Computed values

Crystal, Symmetry, Case, Theory, Result, experimental value
Mn₂Ti₅N₈, "I4/mmm, no. 139", -, r²SCAN, "maximum on-site magnetic moment 3.22 μB; volume magnetization μ_0M 0.56 T; absolute value of the spin polarization at E_F 8 %; lowest energy among non-FM spin configurations, referenced to FM 41 meV per magnetic atom", -
ordered Hg₀.₅Zn₀.₅As₂, "C2, no. 5", -, r²SCAN, incompressibility 38 GPa, -
copper germanate (CuGeO₃), "Cc, no. 9", -, r2SCAN+U, rigidity modulus 72 GPa; Young modulus 194 GPa, -
Be₂AlO₂N, "R3m, no. 160", -, HSE, calculated min. direct gap 6.87 eV, -
LaHfSbO₆, "P1̄, no. 2", -, r2SCAN+rVV10, net magnetic moment μ 0.00 μ_B/atom, -
LiRuO₃, "R3̄, no. 148", -, r²SCAN, rigidity modulus 25 GPa; Young modulus 67 GPa, -
Zn2RhO4, Imma, -, r²SCAN, incompressibility 176 GPa, -
Mn2AlC, P63/mmc, "double counting: fixed, bands: pbesol, kelvin: 600", "PBEsol+DMFT at 600 K with a fixed double counting, paramagnetic", DMFT bandgap E_g in the PM phase 0.0 eV; DMFT mass enhancement 3.85; Sommerfeld coefficient γ per formula unit from DMFT 103.9 mJ/(mol K²); local magnetic moment at long times in dynamical mean-field theory 1.53 μB; instantaneous local moment (DFT+DMFT) 2.39 μB, -
La6Co5GeC5, P-1, -, r²SCAN, incompressibility 90 GPa, -
In₂Ge₃Sb₂, "R3̄m, no. 166", -, r2SCAN+rVV10, calculated band gap 0.00 eV, -
Ni₂MnTiO₆, "R3, no. 146", (011̄2) surface plane, r2SCAN+U, surface energy 1.35 J/m2, -
ScMn₃Si, "P4/nmm, no. 129", -, r²SCAN, cell volume per atom 15.8 Å3/atom, -
CuGeTe₂, "I4̄2d, no. 122", -, r²SCAN, net magnetic moment μ 0.00 μ_B/atom, -
NiSnSb₂S₆, "Pmn2₁, no. 31", -, r2SCAN+rVV10, mass density 4.71 g/cm3; E_hull (compound itself excluded from the hull) 18 meV/atom; E_coh 3.64 eV/atom, -
PrZn₃WN₅, "P2₁, no. 4", -, r²SCAN, mass density 7.27 g/cm3; E_hull (compound itself excluded from the hull) 38 meV/atom, -
Nb₂Fe₃Al, "P6₃/mmc, no. 194", (0001) surface plane, r²SCAN, E_vac − E_F 4.13 eV, -
FeV(BO₃)₂, "P2/c, no. 13", -, r2SCAN+U, net magnetic moment μ 0.00 μ_B/atom, -
Ga₂TeSe₂, "I4₁md, no. 109", -, AFQMC on cohesion (against r2SCAN+rVV10), ΔE_coh (AFQMC − DFT) -0.08 eV/atom, -
Ag₃F₈, "P2₁/c, no. 14", -, r2SCAN+rVV10, mass density 5.54 g/cm3; E_hull (compound itself excluded from the hull) -11 meV/atom; E_coh 2.73 eV/atom, -
Ba₂BeP₂, "Ibam, no. 72", -, HSE, calculated min. direct gap 1.23 eV, -
Cu4Si3, R-3m, -, r²SCAN, mass density 5.67 g/cm3; E_hull (compound itself excluded from the hull) 66 meV/atom; E_coh 4.22 eV/atom; density of states at the Fermi level 0.17 per eV per atom, -
HfSnWSe6, P-31m, -, r2SCAN+rVV10, calculated band gap 0.00 eV, -
SrC₃, "P2₁/c, no. 14", -, r2SCAN+rVV10, net magnetic moment μ 0.00 μ_B/atom, -
ordered Mg₀.₂₅Zn₀.₇₅O, "Pm3̄m, no. 221", -, HSE, calculated min. direct gap 4.29 eV, "Mg0.25Zn0.75O (alloy, P63mc): band gap 3.83 eV (film, optical absorption)"
Cs(O₂)₂Cl, "Cm, no. 8", -, r²SCAN, mass density 2.81 g/cm3; E_hull (compound itself excluded from the hull) 50 meV/atom; E_coh 2.94 eV/atom, Cs(O2)2Cl (Pnma): density 3.33 g/cm³ (277 K)
CoInIrS₄, "Cm, no. 8", -, r2SCAN+rVV10, "maximum on-site magnetic moment 2.25 μB; volume magnetization μ_0M 0.09 T; lowest energy among non-FM spin configurations, referenced to FM -34 meV per magnetic atom", -
NaY₃Fe₄Sn₁₂, "Pm3̄n, no. 223", -, r²SCAN, enthalpy of formation -0.20 eV/atom, -
HgWI6, P-1, -, r2SCAN+rVV10, cell volume per atom 36.4 Å3/atom, -
Sc₂MgFeRh₂, "P3̄m1, no. 164", -, r²SCAN, incompressibility 114 GPa, -
SrCoMoN₃, "P2₁/c, no. 14", -, r2SCAN+rVV10, mass density 5.49 g/cm3; E_hull (compound itself excluded from the hull) 75 meV/atom; E_coh 5.20 eV/atom, -
MnFe4C3, Cmcm, "double counting: fixed, bands: pbesol, kelvin: 600", "PBEsol+DMFT at 600 K with a fixed double counting, paramagnetic", DMFT bandgap E_g in the PM phase 0.0 eV; DMFT mass enhancement 2.89; Sommerfeld coefficient γ per formula unit from DMFT 112.6 mJ/(mol K²); largest long-lived local moment along one axis in paramagnetic DMFT 1.35 μB; maximum DMFT instantaneous local moment √⟨m_z²⟩ 2.13 μB, -
AuSbTe3, Pnma, -, "a learned potential, on a structure that the potential relaxed and DFT didn't", "mean atomic volume of the structure optimised with a machine-learned potential and not with DFT 31.43 Å3/atom; formation energy from a machine-learning potential on its own relaxed structure without DFT relaxation -0.020 eV/atom; ML-potential decomposition energy (negative if stable, structure relaxed by the potential and not by DFT) 61 meV/atom", -